DFT results

vdW-DF gives HfNbC2 (#123) an average volume per atom of 12 Å3/atom. r2SCAN+D3(BJ) predicts that β-GeBr4 ((001) biaxial strain, ε = +1.5%) has an average volume per atom of 35 Å3/atom. In the lab, unstrained GeBr4 (P21/c) shows a volume of 34.68 Å³/atom (93 K, diffraction). PET-OMat-S (machine-learned potential) predicts that FeS (F-43m) has an average volume per atom of 16 Å3/atom. As measured, FeS (P-62c) has a volume of 15.10 Å³/atom (diffraction). PBE+D3 predicts that Cd2SSe (R3m) (+0.5% biaxial strain in the (0001) plane) has an average volume per atom of 27 Å3/atom. DFT (PBEsol) predicts that Mg2SiO4 (#164) ((10-10) biaxial strain, ε = -1.5%) has an average volume per atom of 10 Å3/atom. Experimentally, unstrained Mg2SiO4 (Pnma) has a volume of 10.34 Å³/atom (diffraction). DFT (PBEsol) gives Pt10Tl2AsP (Pmmm) (-0.8% uniaxial strain along [100]) an average volume per atom of 16 Å3/atom. rev-vdW-DF2 predicts that PbSi3C3Sn (P3m1) has an average volume per atom of 15 Å3/atom. DFT (PBEsol) gives CdTe (#194) an average volume per atom of 27 Å3/atom. Measurements on CdTe (F-43m) find a volume of 34.01 Å³/atom (diffraction). PET-OMat-S (machine-learned potential) predicts that NiCdSn8 (#21) has an average volume per atom of 26 Å3/atom. GFN1-xTB (tight binding) predicts that SnZrNb2S8 (P3m1) (-1.6% biaxial strain in the (0001) plane) (remark: doubtful: it relaxed to a cell whose proportions differ from the given one's by over 8%) has an average volume per atom of 17 Å3/atom. DFT (PBE) predicts that Ga5AlP3As3 (Pm) (+2.4% biaxial strain in the (010) plane) has an average volume per atom of 23 Å3/atom. DFT (PBE) gives WPt3 (#139) an average volume per atom of 16 Å3/atom. DFT-LDA gives h-MgO (P63/mmc) (+2.25% uniaxial strain along [0001]) an average volume per atom of 11 Å3/atom. In experiments on unstrained MgO (Fm-3m), the volume is 9.34 Å³/atom (300 K, diffraction). DFT (PBEsol) gives Pd2GaAl3 (Fmm2) an average volume per atom of 16 Å3/atom. rigid-ion Morse (force field) gives ordered Mg0.6Zn0.4O (#166) (uniaxially strained by -2% along [1-100]) an average volume per atom of 9 Å3/atom. DFT (PBE) gives PbZrS3 (Pnma) (-2.4% biaxial strain in the (010) plane) an average volume per atom of 24 Å3/atom. As measured, unstrained PbZrS3 (Pnma) has a volume of 23.63 Å³/atom (diffraction).